TiNbO$_4$ (space group Cmmm), (100) face, film thickness 9.9 Å; r2SCAN; calculated band gap 0.00 eV
GeSiO$_4$ (space group Pmmm); PBE; calculated band gap 3.00 eV
ZrTiO4 (space group I-4m2); HSE06; calculated band gap 3.68 eV; vs measured: ZrTiO4 (alloy, Pbcn): band gap = 3.65 eV (diffuse reflectance at room temperature)
HfSn$_3$O$_8$ (space group C2/m); LDA; calculated band gap 2.11 eV
Bi$_4$Se$_5$S (space group Pm); PBE0@PBE; calculated band gap 1.23 eV
GaAl$_3$Sb$_3$As (space group Pm); r2SCAN; calculated band gap 0.87 eV
YAlO$_3$ (space group R$\bar{3}$c); HSE06@PBE; calculated band gap 7.05 eV
SnSiO$_4$ (space group P$\bar{4}$2$_1$m), (100) face, film thickness 4.5 Å; PBE; calculated band gap 2.66 eV
TiNiGe (space group Pnma), (001) face, film thickness 10.5 Å; LDA; calculated band gap 0.00 eV
TaMoS$_4$ (space group C2/m); rev-vdW-DF2; calculated band gap 0.00 eV
Fe$_2$PtNi (space group C2/m); PBE; calculated band gap 0.00 eV
h-MgO (space group P63/mmc), (10-10) surface, 9.1 Å film; LDA; calculated band gap 3.05 eV; vs measured: bulk MgO (phase not stated): band gap = 7.8 eV (bulk value, approximate)
ellisite (Tl$_3$AsS$_3$); GW (G0W0@PBE); calculated band gap 1.79 eV
α-MoGe$_2$, (010) face, film thickness 6.9 Å; r2SCAN; calculated band gap 0.00 eV; vs measured: bulk MoGe2 (phase not stated): band gap = 0 eV (metallic, no gap)
TaNbMo2O11 (space group R3m), sheet, 2 layers; HSE06@PBE; calculated band gap 4.10 eV
GaAl$_3$B$_2$AsP$_5$ (space group Cm); HSE03; calculated band gap 1.29 eV